Simulation summary

Within GGA-PBEsol, Rh2Ni3Al10 (P4/mmm) is found to have a lattice constant a of 4.170 Å, a lattice constant c of 13.45 Å, a density of 4.627 g/cm³, a mean distance to the nearest neighbour of 2.474 Å, a shortest distance from Ni to its first shell of neighbours of 2.448 Å and a longest distance from Ni to its first shell of neighbours of 2.707 Å.

Cu3AsS4 (Pmn2_1) (+1.6% biaxial strain in the (001) plane) was studied in r²SCAN, where its lattice constant a equals 7.489 Å, its lattice constant b equals 6.506 Å, its lattice constant c equals 6.074 Å, its density equals 4.419 g/cm³, its mean distance to the nearest neighbour equals 2.265 Å and its shortest distance from S to its first shell of neighbours equals 2.245 Å. When Cu3AsS4 (Pmn21) is measured, a = 7.413, b = 6.44, c = 6.158 Å (diffraction, on the paper's own axes). When unstrained Cu3AsS4 (enargite, Pmn21) is measured, the density is 4.45 g/cm³ (specific gravity).